{"formula": "lithium orthoantimonate", "sg": "I4/mmm", "case": "+0.8% biaxial strain in the (001) plane", "xc": "PBEsol", "perpendicular strain ε⊥ along the (001) normal [%]": -0.738}
{"formula": "indium monosulfide", "sg": "P-6m2", "case": "+3% biaxial strain in the (0001) plane, other dimensions held", "xc": "PBE+D3(BJ)", "minimum optical phonon frequency ω_min at the Γ point (imaginary modes negative) [cm-1]": 20.77}
{"formula": "Sn3CGe2", "sg": "P3m1", "xc": "PET-OMat-S (machine-learned potential)", "incompressibility [GPa]": 53}
{"formula": "WS3", "sg": "Pm-3m", "case": "at 3 GPa", "xc": "GFN1-xTB (tight binding)", "near-Fermi-level density of states (DOS, window half-width ≈ 0.4 eV) [states/eV per atom]": 0.408, "enthalpy with the P4/nmm phase taken as zero [meV per atom]": 9.42}
{"formula": "Mg3PAs", "sg": "Cmme", "case": "-3% biaxial strain in the (100) plane, other dimensions held", "xc": "HSE06@PBE", "theoretical lowest direct band-gap energy E_dir [eV]": 1.465}
{"formula": "ordered W0.5Mo0.5Se0.5TeS0.5", "sg": "P3m1", "case": "+1.5% biaxial strain in the (0001) plane, other dimensions held", "xc": "PBEsol", "average electron effective mass [m0]": 0.83}
{"formula": "B2 NbRu", "sg": "Pm-3m", "xc": "SCAN", "remark": "doubtful: it includes the strain energy of another functional's geometry", "energy difference ΔE with respect to the P4/mmm phase [meV per atom]": 25.72}
{"formula": "paraelectric lithium tantalate", "xc": "WC", "enthalpy of formation [eV/atom]": -2.92, "expt.": "LiTaO3 (rhombohedral, R3c): formation enthalpy -1416 kJ/mol (powder, 298 K, oxide melt solution calorimetry with thermochemical cycle)"}